Calculated properties

crystal & space group & system & method & remark & longitudinal speed of sound in a polycrystal [km/s] & transverse speed of sound in a polycrystal [km/s] & elastic Debye temperature [K] & measured \\
\hline
TiP & Fm-3m & - & PET-OMAD-S (machine-learned potential) & - & 7.496 & 4.152 & 558.8 & - \\
CdCoO$_{2}$ & P$\bar{4}$m2, #115 & - & PBE & not the ground state & 4.699 & 1.549 & 218.1 & - \\
V$_{4}$CN$_{3}$ & Pm$\bar{3}$m, #221 & - & SevenNet-l3i5 (machine-learned potential) & - & 8.170 & 3.328 & 543.5 & - \\
SnZr$_{3}$Ge$_{4}$ & P$\bar{4}$3m, #215 & - & MACE-MPA-0 (machine-learned potential) & - & 3.498 & 0.891 & 98.05 & - \\
Sr3ZnO4 & Pm-3m & - & PBEsol & - & 5.870 & 3.381 & 448.9 & - \\
GaP & F$\bar{4}$3m, #216 & lattice fixed to that of InP & PET-OMAD-S (machine-learned potential) & - & 4.581 & 3.270 & 358.5 & unstrained GaP (cubic, F-43m): Debye temperature = 445 K (300 K) \\
ordered AlAs$_{0.875}$P$_{0.125}$ & Pmm2, #25 & - & PBEsol & - & 6.005 & 3.371 & 395.0 & - \\
normal spinel Mg$_{2}$TiO$_{4}$ & Fd$\bar{3}$m, #227 & - & PET-OMat-S (machine-learned potential) & - & 8.340 & 4.521 & 678.5 & longitudinal speed of sound = 8.48 km/s (spinel, polycrystal), transverse speed of sound = 4.67 km/s (spinel, polycrystal) \\
B3 AlP & - & - & WC & - & 7.947 & 4.413 & 534.8 & Debye temperature = 687 K (300 K) \\
LiCdF3 & Pm-3m & - & PET-MAD-S 1.6 (machine-learned potential) & - & 5.251 & 2.889 & 446.9 & - \\
β-ThSi$_{2}$ & - & - & PBEsol & - & 4.833 & 2.554 & 313.6 & - \\
Pd$_{3}$Ir & Pm$\bar{3}$m, #221 & - & SevenNet-l3i5 (machine-learned potential) & - & 4.631 & 2.160 & 292.4 & - \\
NbMnCoIn & F$\bar{4}$3m, #216 & - & SevenNet-l3i5 (machine-learned potential) & - & 4.451 & 1.706 & 234.9 & - \\
ZnMgFeH$_{6}$ & F$\bar{4}$3m, #216 & - & MACE-MPA-0+D3(BJ) (machine-learned potential) & - & 7.070 & 3.769 & 666.5 & - \\
L12 YAl3 & Pm-3m & - & SevenNet-0 (machine-learned potential) & - & 5.708 & 2.921 & 362.7 & - \\
Ta$_{4}$C$_{3}$N & Pm$\bar{3}$m, #221 & - & r2SCAN & - & 6.599 & 3.867 & 573.5 & - \\
AgSbO3 & Fd-3m & - & PBE & - & 5.612 & 3.067 & 420.7 & - \\
antiperovskite La$_{3}$AlN & Pm$\bar{3}$m, #221 & - & PET-MAD-S 1.6 (machine-learned potential) & - & 4.602 & 2.744 & 305.0 & - \\
cubic CaRuO$_{3}$ & - & - & SevenNet-0 (machine-learned potential) & - & 6.636 & 2.817 & 412.1 & CaRuO3 (orthorhombic distorted perovskite, Pnma): Debye temperature = 370 K (ceramic, calorimetric, from T^3 term, 3-10 K, thermal-relaxation calorimetry) \\
altaite (PbTe) & - & - & RPBE & - & 2.899 & 1.711 & 170.1 & longitudinal speed of sound = 2900 m/s, or 2.9 km/s (NaCl type), transverse speed of sound = 1610 m/s (rock-salt, ultrasonic), Debye temperature = 176.9 K (from elastic constants, ultrasonic pulse echo) \\
In$_{2}$Os$_{2}$O$_{7}$ & Fd$\bar{3}$m, #227 & - & SevenNet-0 (machine-learned potential) & - & 5.417 & 2.721 & 397.8 & - \\
half-Heusler ScNiSb & - & - & CHGNet 0.3.0 (machine-learned potential) & - & 3.623 & 1.071 & 135.7 & - \\
Hg2SSe & P3m1 & - & LDA & doubtful & 3.086 & 1.051 & 119.2 & - \\
pyrite-type OsS$_{2}$ & Pa$\bar{3}$, #205 & - & r2SCAN & - & 6.610 & 4.011 & 535.8 & - \\
Hg4SeTe3 & P-43m & - & PBE & - & 2.653 & 1.291 & 131.6 & - \\
cubic TiS2 & Fd-3m & - & LDA & - & 5.593 & 3.153 & 399.0 & TiS2 (P-3m1): Debye temperature = 234 K (powder, calorimetric, from T^3 term, counting one atom per formula unit, low-temperature heat capacity) \\
CdO & Fm$\bar{3}$m, #225 & lattice fixed to that of CaO & PBE & - & 4.602 & 2.294 & 316.7 & unstrained CdO (NaCl type, Fm-3m): Debye temperature = 255 K (298 K, diffraction, X-ray Debye-Waller factors) \\
LaLu$_{3}$S$_{4}$ & Pm$\bar{3}$m, #221 & - & SevenNet-0 (machine-learned potential) & - & 4.195 & 1.930 & 234.8 & - \\
antiperovskite Ca$_{3}$PbO & - & - & PBEsol & - & 4.852 & 3.052 & 355.9 & - \\
NaNbO3 & Pm-3m & - & MACE-MPA-0 (machine-learned potential) & - & 8.427 & 4.709 & 665.8 & - \\
Hg4TeSe3 & P-43m & - & PBEsol & - & 2.895 & 1.308 & 140.8 & - \\
rock-salt ZnS & Fm-3m & - & PBE & - & 5.500 & 3.035 & 393.5 & ZnS (phase not stated): Debye temperature = 315 K (calorimetric, low-temperature limit); ZnS (sphalerite, F-43m): transverse speed of sound = 2.56 km/s (mean value for mineral); ZnS (β, F-43m): longitudinal speed of sound = 5.51 km/s \\